Computed values

Task: estimate the DFT-r2SCAN result for CaMgSi in Pnma.
Answer: calculated E_g (direct) 0.18 eV
Measurements on CaMgSi (Pnma) find a band gap of 0.26 eV (photoemission).

Q: What does DFT-r2SCAN give for CrMoN3 in P4/nmm?
A: The density is 5.56 g cm⁻³, the atomization energy per atom is 4.97 eV per atom and the total density of states (TDOS) at E_F is 0.36 per eV per atom.

Task: estimate the r2SCAN+rVV10 result for Cs5CuAs2 in R-3m.
Answer: calculated E_g (direct) 1.34 eV

Q: What does DFT-r2SCAN give for HfNb3Ge in I4/mmm?
A: The density is 9.60 g cm⁻³, the atomization energy per atom is 6.25 eV per atom and the total density of states (TDOS) at E_F is 0.789 per eV per atom.

Task: estimate the DFT-r2SCAN result for Sr2CoMnO5 in P4/mmm (remark: the magnetic order is undecided).
Answer: maximum local moment m_max 3.05 μB, spontaneous magnetization 0.10 T, magnitude of the spin polarization at the Fermi level 54 % and energy gain of the FM state over the most stable alternative spin configuration -22 meV per magnetic atom

Q: What does r2SCAN+rVV10 give for Tl2PdRuCl6 in Fm-3m?
A: The calculated bandgap energy is 0.00 eV.

Q: What does r2SCAN+rVV10 give for Cs3Ru2Cl9 in P6_3/mmc?
A: The volume per atom is 27.6 Å³ per atom.
Experimentally, it has a volume of 28.31 Å³/atom (diffraction).

Task: estimate the DFT-HSE06 result for AcSiO2N in Cmc21.
Answer: net spin moment 0.00 μB/atom

Task: estimate the DFT-PBEsol result for Cr2CuH2 in I4/mmm.
Answer: density 7.13 g cm⁻³ and total density of states (TDOS) at E_F 0.53 per eV per atom

Q: What does DFT-HSE06 give for Na2MnRuO4 in P2/m?
A: The calculated E_g (direct) is 2.07 eV and the density is 5.18 g cm⁻³.

Q: What does DFT-PBE give for Pr2BeSiB6 in Amm2?
A: The modulus of rigidity is 107.9 GPa and the Young's modulus is 255 GPa.

Task: estimate the DFT-HSE06 result for La2SiCl2 in P-3m1.
Answer: calculated bandgap energy 0.66 eV

Task: estimate the r2SCAN+rVV10 result for Ba2SrSnN in Cmcm.
Answer: ΔH_f -0.78 eV per atom

Task: estimate the DFT-PBE result for CrPt3Zn2 in P4/mmm.
Answer: ΔH_f -0.47 eV per atom

Task: estimate the r2SCAN+rVV10 result for CsIF in I4/mmm.
Answer: volume per atom 33.1 Å³ per atom

Task: estimate the DFT-r2SCAN result for K2ZnTe2 in P-4m2.
Answer: net spin moment 0.00 μB/atom

Q: What does r2SCAN+rVV10 give for TiF4 in Pmmn?
A: The calculated E_g (direct) is 4.81 eV.

Task: estimate the DFT-r2SCAN result for Ca2YRuO6 in Cmc2_1 (remark: the magnetic order is undecided).
Answer: net spin moment 0.00 μB/atom

Q: What does the RPA on formation and cohesion (on PBEsol's orbitals) give for Ba2TiO4 in C2/m?
A: The E_coh (RPA) is 5.70 eV per atom.

Task: estimate the DFT-r2SCAN result for LiY2AlSi2 in P-62m.
Answer: net spin moment 0.11 μB/atom

Task: estimate the r2SCAN+U result for AgPdCrF6 in F-43m.
Answer: density 4.79 g cm⁻³ and formation energy ΔE_cp relative to the most competing phases 70 meV per atom

Q: What does DFT-HSE06 give for Rb2TlLuF6 in P-1?
A: The calculated E_g (direct) is 5.97 eV and the density is 5.26 g cm⁻³.

Task: estimate the r2SCAN+rVV10 result for Tl4HgSeS2 in Ibam.
Answer: volume per atom 27.4 Å³ per atom

Q: What does DFT-PBE give for Nb5B12 in P6/mmm?
A: The modulus of rigidity is 227 GPa and the Young's modulus is 529 GPa.

Q: What does DFT-PBE give for hexagonal Na3Bi in P6_3/mmc?
A: The volume per atom is 31.7 Å³ per atom.

Task: estimate the r2SCAN+rVV10 result for beta-Sn in I4_1/amd (no spin).
Answer: ΔH_f 0.07 eV per atom
As measured, Sn (grey, Fd-3m) has a formation enthalpy of -2.1 kJ/mol (relative to white Sn).

Q: What does r2SCAN+rVV10 give for Sc2Al2CO4 in R3m?
A: The ΔH_f is -2.88 eV per atom.

Q: What does DFT-HSE06 give for Li3BaCuSe3 in Pmma?
A: The calculated bandgap energy is 1.90 eV.

Q: What does DFT-HSE06 give for Rb3Sb7 in P6_3?
A: The calculated E_g (direct) is 1.79 eV.

Task: estimate the DFT-r2SCAN result for CoCr2Se4 in C2/m.
Answer: density 5.98 g cm⁻³ and atomization energy per atom 3.79 eV per atom

Task: estimate the DFT-HSE06 result for NdIrP in I4_1md (remark: 4f levels left out).
Answer: calculated bandgap energy 0.00 eV

Task: estimate the r2SCAN+rVV10 result for Cs2SrMgBi2 in Pmc2_1.
Answer: modulus of rigidity 14 GPa and Young's modulus 34 GPa